First-principles data

| crystal | symmetry | case | experiment | method | result |
|---|---|---|---|---|---|
| barium nickel tantalate (Ba3NiTa2O9) | P-3m1, no. 164 | - | volume = 13.53 Å³/atom (diffraction) | MACE-MPA-0 (machine-learned potential) | V/N 14.1 Å^3/atom |
| Cs2SiCl2F4 | I4/mmm, no. 139 | -1% biaxial strain in the (110) plane | - | PBEsol | electron effective mass m* 0.50 m₀ |
| Pb3ZrSn2O9 | Pmm2, no. 25 | - | - | PBEsol | electron effective mass m* 0.39 m₀ |
| HfZrNb2N4 | Pmmm, no. 47 | +0.75% biaxial strain in the (100) plane | - | PBE | DOS within ~0.2 eV of EF 0.458 states/eV per atom; strain energy per atom 1.481 meV per atom; mean in-plane stress σ∥ (positive = tensile) 3.065 GPa |
| InGa3O6 | R3 | +1.5% uniaxial strain along [0001], other dimensions held | - | GFN1-xTB (tight binding) | axial stress under uniaxial loading (tensile positive) 2.586 GPa |
| NaCrP2S7 | C2, no. 5 | - | - | HSE06 | magnetic moment per atom 0.27 μB per atom |
| GeTiO4 | P-42_1m, no. 113 | -0.8% biaxial strain in the (001) plane | - | PBE | cell length a 4.515 Å; unit-cell edge length c 5.964 Å; ρ_calc 5.040 g/cm3; mean distance to the closest neighbouring atom 1.923 Å; minimum first-shell distance around O 1.911 Å; maximum first-shell O–neighbour separation r_max 1.969 Å |
| WMoCo6 | P-6m2 | +1% uniaxial strain along [0001] | - | PET-OMat-S (machine-learned potential) | strain energy per atom 1.401 meV per atom; axial stress under uniaxial loading (tensile positive) 3.897 GPa |